Formula  Space group  System  Theory  Remark  Result  measured
tetragonal ScZrNiZn intermetallic  No. 99  -  r2SCAN  -  volume 17.2 Å³ per atom  -
monoclinic ordered In2Se0.5S2.5  No. 8  -  rVV10  -  formation energy -0.62 eV per atom  -
orthorhombic platinum monogermanide  -  -  r2SCAN  -  volume 16.4 Å³ per atom  volume = 16.08 Å³/atom (diffraction)
hexagonal Mg3Sc3Pt2 intermetallic  No. 189  -  PBEsol  -  lowest optical phonon at the zone centre (negative if imaginary) 85.46 cm⁻¹; resistivity from phonons at 300 K (in the basal plane) 33.57 μΩ cm; resistivity from phonons at 300 K (along c) 45.50 μΩ cm; electron-phonon coupling constant λ 0.398; electrons' mean free path at 300 K 4.716 nm  -
cubic cuprous oxide  No. 224  biaxially strained by +1% in the (110) plane  LAK  -  calculated smallest direct gap 0.909 eV  unstrained Cu2O (Pn-3m): band gap = 2.17 eV (0 K)
orthorhombic In2Ga4PAs5  No. 25  ε_[001] = -2.4%, uniaxial  HSE06  -  lattice constant a 4.119 Å; lattice constant b 12.35 Å; lattice constant c 5.662 Å; density 5.268 g/cm³; mean distance to the nearest neighbour 2.452 Å; shortest distance from Ga to its first shell of neighbours 2.371 Å  -
monoclinic MgPb2SnTe4 (magnesium lead tin telluride)  No. 12  external pressure of 3 GPa  optB88-vdW  -  calculated smallest direct gap 0.836 eV  -
rhombohedral CdHg4Zn3Te8 (cadmium mercury zinc telluride)  No. 160  -  PET-OMat-S (machine-learned potential)  -  bulk modulus 36 GPa  -
K2LiSb  F-43m  -  HSE06  -  formation energy -0.45 eV per atom  -
Cd4SnSe2Te3  R3m  -  HISS  -  volume 26.4 Å³ per atom  -
tetragonal AgHg2GaTe4 (silver mercury gallium telluride)  No. 121  -  HSEsol+SOC  -  calculated band gap 0.19 eV  -
tetragonal AgZn2AlS4 (silver zinc aluminum sulfide)  No. 121  -  r2SCAN  -  lattice constant a 5.538 Å; lattice constant c 10.63 Å; density 4.012 g/cm³; mean distance to the nearest neighbour 2.314 Å; mean distance from S to its 4 nearest neighbours 2.370 Å  -
WTa2VC3  R3m  -  HSE06  -  formation energy -0.49 eV per atom  -
Sr3In4  Immm  -  PET-OMAD-S (machine-learned potential)  -  volume 32.3 Å³ per atom  -
GaNbO4  P21212  -  HSE06  -  calculated band gap 3.69 eV  -
tetragonal Ba5In intermetallic  No. 123  biaxially strained by +2.4% in the (100) plane  PBEsol  -  lowest optical phonon at the zone centre (negative if imaginary) 22.50 cm⁻¹  -
cubic WTa intermetallic  No. 227  -  r2SCAN  -  density of states within about 0.2 eV of the Fermi level 0.711 states/eV per atom; Drude plasma energy (mean over directions) 7.890 eV; resistivity times mean free path, ρλ (mean over directions) 6.422 10⁻¹⁶ Ω m²  -
monoclinic CuAgGa2Br8 (copper silver gallium bromide)  No. 5  -  PBEsol  -  volume 30.8 Å³ per atom  -
tetragonal Rb2SrMgSb2 (rubidium strontium magnesium antimonide)  No. 115  in the Rb2CaMgSb2 lattice  HSE06  -  calculated band gap 1.76 eV  -
hexagonal lithium peroxide  No. 194  -  HSE06  -  calculated band gap 4.23 eV  optical gap = 3.0 eV (powder, 295 K, UV/Vis diffuse reflectance)
rhombohedral niobium gallium carbide  No. 160  -  PBEsol  -  density of states within about 0.2 eV of the Fermi level 0.388 states/eV per atom; mean Fermi velocity 4.788 10⁵ m/s; Drude plasma energy (mean over directions) 4.593 eV; Drude plasma energy (in the basal plane) 5.363 eV; Drude plasma energy (along c) 2.403 eV; resistivity times mean free path, ρλ (mean over directions) 13.15 10⁻¹⁶ Ω m²  -
tetragonal Ag2CuSbTe4  No. 121  ε_[100] = -1%, uniaxial  HSE06  -  volume 31.5 Å³ per atom  -
hexagonal CeTeH  No. 194  -  PBEsol  without LO-TO splitting  highest zone-center phonon frequency 925 cm⁻¹  -
tetragonal InGaAl2N4 (indium gallium aluminum nitride)  No. 111  external pressure of 2.5 GPa  r2SCAN  without LO-TO splitting  highest zone-center phonon frequency 702 cm⁻¹  -
Rb3Tl2InO6  C2/m  -  DSH  -  calculated band gap 3.39 eV  -
triclinic ordered Ni5Si0.5Ge0.5  No. 2  -  SevenNet-l3i5 (machine-learned potential)  -  shear modulus (Hill average) 61.77 GPa; Young's modulus (Hill average) 168.5 GPa; highest zone-centre vibration of the computed cell 287.3 cm⁻¹; energy of mixing from Ni5Si and Ni5Ge in the C2/m structure -0.701 meV/atom; Poisson's ratio (Hill average) 0.364; longitudinal speed of sound in a polycrystal 5.772 km/s  -
cubic MnCo2Pb intermetallic  No. 225  -  HSE06  doubtful  formation energy 0.03 eV per atom  -
triclinic Cs2Sb2OTe3  No. 1  -  r2SCAN  -  mean electron effective mass 1.23 electron masses  -
hexagonal MnGa2 intermetallic  No. 191  -  rev-vdW-DF2  -  net magnetic moment 0.00 μB per atom  -
Ag4S3O3  P1  at 2.5 GPa  r2SCAN  -  lowest optical phonon at the zone centre (negative if imaginary) 77.47 cm⁻¹  -
TaZr2MoP4  Pmm2  on the lattice of TaNb2MoP4  HSE06  -  density of states within about 0.2 eV of the Fermi level 0.382 states/eV per atom  -
SrCaYAgSe4  P2/m  +1.6% biaxial strain in the (001) plane, other dimensions held  PBE0  -  calculated smallest direct gap 2.998 eV  -